- monoclinic Ga$_{2}$Si$_{2}$O$_{7}$ [C2/m]: HSE06 theoretical min. direct gap 5.74 eV, theoretical energy gap including spin-orbit interaction 5.74 eV
- monoclinic Ca$_{2}$ZnAs$_{2}$ [Pm]: HSE06 theoretical min. direct gap 0.66 eV
- GeB2O5 [P21/c]: HSE06 theoretical min. direct gap 5.74 eV, theoretical energy gap including spin-orbit interaction 5.71 eV, density ρ 3.95 g/cc, formation energy ΔE$_{cp}$ relative to the most competing phases 134 meV per atom
- CsIn5Te8 [P2]: HSE06 theoretical min. direct gap 1.47 eV
- MoO3 [P212121]: HSE06 theoretical min. direct gap 3.63 eV, theoretical energy gap including spin-orbit interaction 3.52 eV, density ρ 4.82 g/cc, formation energy ΔE$_{cp}$ relative to the most competing phases 89 meV per atom [experiment: MoO3 (molybdite, Pnma): density 4.709 g/cm³ (X-ray density); MoO3 (orthorhombic alpha-MoO3, Pnma): smallest direct gap 3.2 eV (nanostructure, diffuse reflectance spectroscopy); MoO3 (α, orthorhombic): band gap 3.0 eV (bulk, approximate value)]
- Y2Ti2O7 [P21]: HSE06 theoretical min. direct gap 4.73 eV
- tetragonal SiAs$_{4}$S$_{8}$ [I$\bar{4}$]: r²SCAN+rVV10 theoretical min. direct gap 2.42 eV
- rhombohedral RbTlAl$_{2}$O$_{4}$ [R3]: HSE06 theoretical min. direct gap 5.18 eV
- AlSn2Ge2TaO12 [Cmm2]: HSE06 theoretical min. direct gap 3.69 eV
- orthorhombic KBaBi [Pnma]: optB88-vdW theoretical min. direct gap 0.43 eV
- cubic Cu$_{3}$Sn$_{2}$Ge$_{3}$P$_{6}$ [I$\bar{4}$3m]: HSE06 theoretical min. direct gap 0.62 eV, density ρ 5.23 g/cc, formation energy ΔE$_{cp}$ relative to the most competing phases 62 meV per atom
- CuBTe2 [I-42d]: HSE06 theoretical min. direct gap 1.93 eV
- monoclinic Cs$_{5}$SnP$_{3}$ [P2$_{1}$/c]: r²SCAN theoretical min. direct gap 1.18 eV
- sulvanite-type copper tantalum telluride: HSE06 theoretical min. direct gap 2.28 eV, theoretical energy gap including spin-orbit interaction 1.66 eV
- β-GaAlO$_{3}$: HSE06 theoretical min. direct gap 5.22 eV, density ρ 4.89 g/cc, formation energy ΔE$_{cp}$ relative to the most competing phases 1 meV per atom [experiment: GaAlO3 (alloy, R-3c): band gap 6.45 eV (film, XPS energy-loss onset)]
- NaLi2Bi [Fm-3m]: HSE06 theoretical min. direct gap 1.13 eV
- rhombohedral CaGe$_{3}$Se$_{4}$ [R3]: HSE06 theoretical min. direct gap 1.63 eV, theoretical energy gap including spin-orbit interaction 1.60 eV, density ρ 4.66 g/cc, formation energy ΔE$_{cp}$ relative to the most competing phases 52 meV per atom
- KO2 [C2/c]: HSE06+D3 theoretical min. direct gap 2.55 eV, density ρ 2.25 g/cc, formation energy ΔE$_{cp}$ relative to the most competing phases -117 meV per atom [experiment: KO2 (I4/mmm): density 2.14 g/cm³ (calculated from lattice constants, X-ray)]
- trigonal SrO$_{2}$ (strontium dioxide) [P3$_{1}$21]: HSE06 theoretical min. direct gap 5.42 eV
- cubic BeThO$_{3}$ [Pm$\bar{3}$m]: HSE06 theoretical min. direct gap 4.04 eV, theoretical energy gap including spin-orbit interaction 3.87 eV, density ρ 10.08 g/cc, formation energy ΔE$_{cp}$ relative to the most competing phases 406 meV per atom
- rhombohedral ZnHfO$_{3}$ [R$\bar{3}$c]: HSE06 theoretical min. direct gap 5.28 eV
- Li6MgCl8 [P-42m]: r²SCAN theoretical min. direct gap 6.44 eV
- Y3ScO6 [R-3]: HSE06 theoretical min. direct gap 6.22 eV, theoretical energy gap including spin-orbit interaction 6.20 eV
- YInO2 [R3m]: HSE06 theoretical min. direct gap 1.86 eV
- calciotantite (CaTa$_{4}$O$_{11}$): HSE06 theoretical min. direct gap 5.22 eV [experiment: band gap 4.5 eV (optical transmission)]
- cotunnite HfO2 [Pnma]: r²SCAN theoretical min. direct gap 3.97 eV [experiment: HfO2 (phase not stated): smallest direct gap 5.9 eV]
- tetragonal RhVO$_{4}$ (rhodium orthovanadate) [I4$_{1}$md]: r²SCAN theoretical min. direct gap 0.40 eV
- cubic K$_{4}$ZnGa$_{12}$P$_{10}$ [I$\bar{4}$3m]: HSE06 theoretical min. direct gap 1.78 eV
- Ga2V3O8 [C2/c]: r²SCAN+U theoretical min. direct gap 0.70 eV
- hexagonal SrGa$_{2}$As$_{2}$O [P6$_{3}$mc]: r²SCANh theoretical min. direct gap 1.99 eV, density ρ 5.11 g/cc
- rhombohedral ordered Sn$_{0.25}$Ge$_{0.75}$Se [R3m]: HSE06 theoretical min. direct gap 0.55 eV
- monoclinic SrTa$_{2}$N$_{4}$ [P2$_{1}$/c]: HSE06 theoretical min. direct gap 3.97 eV, density ρ 6.92 g/cc, formation energy ΔE$_{cp}$ relative to the most competing phases -14 meV per atom